crystal & symmetry & system & experiment & method & result \\
\hline
CuPd(HCO$_{3}$)(NO$_{3}$)$_{3}$ & P2$_{1}$ & - & - & r2SCAN+U+rVV10 & calculated density 2.94 g/cm3 \\
Ca$_{4}$ReN$_{4}$ & P$\bar{1}$ & - & - & r²SCAN & total magnetic moment per atom 0.0 μB per atom \\
BiCu$_{2}$O$_{3}$ & P2$_{1}$/m & - & - & r2SCAN+U+rVV10 & total magnetic moment per atom 0.0 μB per atom \\
cadmium hafnate & R$\bar{3}$ & - & - & HSE & total magnetic moment per atom 0.0 μB per atom \\
wurtzite BP & P63mc & gap: HSE06, wavelength: 589, thickness: 500 & BP (zinc-blende, F-43m): electronic permittivity = 8.2 & r2SCAN with independent particles and HSE06's gap & spread of the absorption onset energy E$_{onset}$ between polarisations 0.45 eV; absorption coefficient at 589 nm 0.00 per μm; theoretical maximum solar cell efficiency for a film 500 nm thick 0.1 %; ε$_{∞}$ (IPA) 8.01 \\
Zr$_{2}$NbTe$_{2}$ & I4/mmm & - & - & r2SCAN+rVV10 & shear modulus 36 GPa; modulus of elasticity in tension 90 GPa \\
CsAlF4 & I41/a & - & CsAlF4 (P-62m): volume = 16.12 Å³/atom (diffraction) & r²SCAN & mean atomic volume 20 Å3/atom \\
Ni$_{3}$Pt$_{13}$ & Amm2 & neutral vacant Ni site, Ni-rich conditions & - & r²SCAN & formation energy E$_{f}$ 1.1 eV \\
ZrCu2As2 & P63/mmc & (0001) surface & - & RPBE & adsorption energy of atomic hydrogen at the GGA-RPBE level 0.43 eV; RPBE-calculated adsorption energy E$_{ads}$ for CO -0.14 eV; ΔE(*H) − ΔE(*CO) (GGA-RPBE) 0.57 eV \\
Cr$_{4}$ZrN$_{5}$ & I4/m & - & - & GGA-PBEsol & total magnetic moment per atom 0.0 μB per atom \\
Ta$_{3}$Ga$_{2}$Si$_{4}$(110) surface & Fddd & - & - & r²SCAN & E$_{vac}$ − E$_{F}$ 4.3 eV \\
Be$_{2}$Ga$_{5}$P$_{5}$Se$_{2}$ & Pmn2$_{1}$ & - & - & HSE & total magnetic moment per atom 0.0 μB per atom \\
Cu$_{2}$Au$_{3}$Al$_{12}$Si & C2/m & - & - & r²SCAN & B$_{0}$ 108 GPa \\
beryllium telluride & P4$_{2}$/mnm & H interstitial & - & r2SCAN, against HSE06's band edges & donor level below the CBM 1.90 eV; energy separation between the deepest defect level and the nearest band edge 0.76 eV; acceptor transition level relative to the valence band maximum 0.76 eV; E$_{f}$(H_i⁺, E$_{F}$ = E$_{VBM}$) 1.30 eV \\
C15 ScAl2 & Fd-3m & - & density = 3.017 g/cm³ (X-ray density) & r²SCAN & calculated density 3.05 g/cm3; energy relative to the most stable decomposition products -51 meV/atom; cohesive energy 4.27 eV/atom; electronic DOS g(E$_{F}$) 0.57 per eV per atom \\
HfOsIrIn & F$\bar{4}$3m & - & - & r²SCAN & formation energy from the elements -0.5 eV/atom \\